Computed values

## Y2AlGaO4S2 (I4mm, No. 107)
DFT-HSE06 results
theoretical band gap: 3.77 eV

## TaNbPt8 (P4/m)
WC results
theoretical band gap: 0.00 eV

## BaIn2O4 (Fd-3m)
DFT-HSE06 results
theoretical band gap: 3.07 eV
measured: BaIn2O4 (monoclinic, P21/c): band gap = 2.8 eV (powder, diffuse reflectance)

## VTaRh6 (P4/mmm, No. 123)
r2SCAN+SOC results
theoretical band gap: 0.00 eV

## ordered Ga0.2Al0.8N (I4/m, No. 87), at 16 GPa
DFT-HSE06 results
theoretical band gap: 5.34 eV

## Sc2TiN (Immm), on the lattice of Sc2ZrN
HSE03 results
theoretical band gap: 0.00 eV

## AcLuTe3 (Cmcm, No. 63)
DFT-HSE06 results
theoretical band gap: 0.77 eV

## Nb2Pt (I4/mcm, No. 140)
LDA (VWN) results
theoretical band gap: 0.00 eV
measured: Nb2Pt (P42/mnm): band gap = 0 eV (a metal, no gap)

## antiperovskite Mn3AgN (Pm-3m, No. 221)
BEEF-vdW results
remark: not the ground state
theoretical band gap: 0.00 eV

## Ba4SbCl5 (Immm, No. 71)
GW (G₀W₀@r2SCAN) results
theoretical band gap: 2.69 eV

## SrMgAgAl2 (Imm2, No. 44), on the lattice of SrMgInAl2
TPSS results
theoretical band gap: 0.00 eV

## RbScGeCl6 (P312, No. 149), -2.25% biaxial strain in the (10-10) plane, other dimensions held
GW (G₀W₀@PBE) results
theoretical band gap: 5.70 eV